Calculated properties

At the rSCAN level, rhombohedral Cs<sub>2</sub>AuBr (space group R3m) (remark: doubtful: it includes the strain energy of another functional's geometry) shows a ΔE<sub>f</sub> of -1.2 eV per atom.
According to PET-OMat-S (machine-learned potential), cubic CaLaCuGa (space group F-43m) has an arithmetic mean of the Voigt and Reuss shear moduli of 22.44 GPa, an isotropic Young's modulus in the Voigt–Reuss–Hill (VRH) scheme of 58.19 GPa, an elastic stiffness constant C<sub>11</sub> of 68.02 GPa, an elastic stiffness constant C<sub>12</sub> of 37.42 GPa, an elastic stiffness constant C<sub>44</sub> of 29.01 GPa and a ν (Hill average) of 0.296.
According to BEEF-vdW, tetragonal Hf<sub>4</sub>GaSi (space group I422) has an atomic volume of 19 A^3/atom.
At the PBEsol level, monoclinic Nb<sub>4</sub>Ta<sub>3</sub>TiSi<sub>4</sub> (space group C2/m) shows a compression modulus of 191 GPa.
According to DD-r²SCANH, solid hydrogen peroxide (HO) (space group P41212) (+2.4% biaxial strain in the (110) plane) has a calculated bandgap energy of 10.6 eV.
Experimentally, HZnOF (Pnma) has a volume of 9.38 Å³/atom (diffraction). At the PBEsol level, orthorhombic HZnOF (space group Pnma) shows an atomic volume of 9 A^3/atom.
At the OFR2 level, AlB2-type ScZn<sub>2</sub> shows a density of electronic states g(E) within roughly 0.2 eV on either side of the Fermi level of 0.641 states/eV per atom and a Fermi-surface average of v<sub>F</sub> of 5.007 10⁵ m/s.
According to PBEsol, tetragonal Ti<sub>3</sub>FeRh<sub>2</sub> (space group P4/mmm) (remark: doubtful) has a density of electronic states g(E) within roughly 0.2 eV on either side of the Fermi level of 0.899 states/eV per atom.